First-principles data

Formula	Space group	Case	Method	Remark	Result	lab value
Ca2GeSn3O6	Cm	-	DFT (PBEsol)	doubtful: the cell and its end members may not have kept one structure	energy of mixing ΔE_mix (reference states: CaSnO2 and GeSnO2, both in space group P4mm) -23.20 meV per atom	-
cubic tantalum carbide	-	(001)-oriented surface, slab thickness = 11.2 Å	DFT (PBE)	-	avg. NN distance r_NN 2.186 Å; vertical distance between the film's topmost and bottommost nuclei 9.100 Å; minimum distance between any two atoms 2.108 Å	-
ordered InGa0.5Al0.5O3	R3, No. 146	-	DFT-LDA	-	D_calc 6.665 g cm⁻³; avg. NN distance r_NN 1.944 Å; a 5.124 Å; lattice parameter c 13.88 Å; mean separation ⟨d⟩ between indium and its 6 closest neighbors 2.167 Å; mean separation ⟨d⟩ between gallium and its 6 closest neighbors 1.993 Å	-
TiSiC2	P3m1	(11-20) surface, 9.7 Å film	MS2	-	electron affinity (EA) 3.17 eV	-
Al4AsO16P3	I-4, No. 82	-	DFT (PBE)	doubtful	orientationally averaged effective hole mass (harmonic average) 5.725 m₀	-
Zr2MoW3N6	Cm	-	PET-MAD-S 1.6 (machine-learned potential)	-	K_0 283 GPa	-
ordered Hf0.75Ti0.25O2	Immm, No. 71	-	DFT (PBE)	-	low-frequency dielectric constant 68.1	-
SSeW	R3m, No. 160	two-dimensional (2D) nanosheet, 1 monolayer	vdW-DF-cx	-	calculated E_g 1.79 eV	SSeW (R3m): optical gap = 1.84 eV (film, 1 layer, photoluminescence band centre)
AlGaO3	R32, No. 155	-	DFT (PBEsol)	-	D_calc 5.246 g cm⁻³; avg. NN distance r_NN 1.898 Å; a 4.896 Å; lattice parameter c 13.24 Å; mean separation ⟨d⟩ between aluminum and its 6 closest neighbors 1.929 Å	-
HfPtSe4	C2/m, No. 12	two-dimensional (2D) nanosheet, 1 monolayer	DFT-LDA	doubtful: it includes the strain energy of another functional's geometry	ΔH_f -0.75 eV/atom	-
NiSi2 (nickel disilicide)	Fm-3m, No. 225	(110)-oriented surface, slab thickness = 15.2 Å	DFT (PBEsol)	-	electronic density of states near the Fermi level (within about 0.2 eV) 0.281 states/eV per atom	-
YLuTa2O8	P2	-	SevenNet-l3i5 (machine-learned potential)	-	shear modulus (VRH average) 46.81 GPa; modulus of elasticity (Hill average) 117.1 GPa; highest Γ-point phonon frequency of the simulation cell 791.5 cm-1; energy of mixing ΔE_mix (reference states: YTaO4 and LuTaO4, both in space group P2/c) 3.983 meV per atom; Poisson's ratio from the Hill-averaged bulk and shear moduli 0.251; polycrystalline P-wave velocity 4.133 km/s	-
BaFe2P2	I4/mmm, No. 139	(100)-oriented surface, slab thickness = 7.6 Å	DFT-LDA	doubtful	electronic density of states near the Fermi level (within about 0.2 eV) 1.249 states/eV per atom	-
TaW	Cmm2, No. 35	-	DFT (PBEsol)	-	a 3.196 Å; b 4.579 Å; lattice parameter c 13.55 Å; D_calc 18.32 g cm⁻³; avg. NN distance r_NN 2.737 Å; minimum distance between any two atoms 2.690 Å	-
Cd3SSeTe	Cm, No. 8	-	DFT (PBE)	-	K_0 44 GPa	-
Ag2Sc	-	thin film exposing the (100) face, approximately 7 Å thick	DFT (PBEsol)	-	electronic density of states near the Fermi level (within about 0.2 eV) 0.806 states/eV per atom	-
NaS4ScY2	C2/m, No. 12	(010)-oriented surface, slab thickness = 5.8 Å	r2SCAN meta-GGA	-	electronic density of states near the Fermi level (within about 0.2 eV) 0.442 states/eV per atom	-
stibnite antimony trisulfide	Pnma, No. 62	two-dimensional (2D) nanosheet, N = 3 layers	r2SCAN+D3(BJ)	-	electron affinity (EA) 4.08 eV	-
HfMoN2	P3m1, No. 156	V_Hf^{0} center, 36-atom simulation cell, with respect to the elemental phases	r2SCAN+SOC	doubtful: it includes the strain energy of another functional's geometry	formation energy E_f 0.08 eV	-
PbGeCTe	P3m1	sheet, 2 layers	rev-vdW-DF2	-	avg. NN distance r_NN 2.289 Å; thickness excluding van der Waals radii 14.85 Å; average interlayer spacing 9.131 Å	-
Mn (manganese)	Fm-3m, No. 225	Mn_i^{0} center, 27-atom simulation cell, with respect to the elemental phases	DFT (PBE)	doubtful	formation energy E_f 4.41 eV	-
Br4Cd2F2Zn	I4/mmm, No. 139	-	HSE06 hybrid DFT	doubtful: it includes the strain energy of another functional's geometry	energy of mixing ΔE_mix (reference states: Cd3F2Br4 and Zn3F2Br4, both in space group I4/mmm) 14.18 meV per atom	-
Ge2PbSe4Sn	Pm, No. 6	In_Ge center (site 2 of 2), ε_biaxial = +2.25%, strain plane (001) in the ordered-cell basis, doping level 1/8	optB88-vdW	-	calculated energy gap between occupied and unoccupied states 0.000 eV	-
Hf3ZrC3N	R3m	B substituting for C (site 3 of 3), 1 in 12	AM05	doubtful: it includes the strain energy of another functional's geometry	substitution energy 1.05 eV	-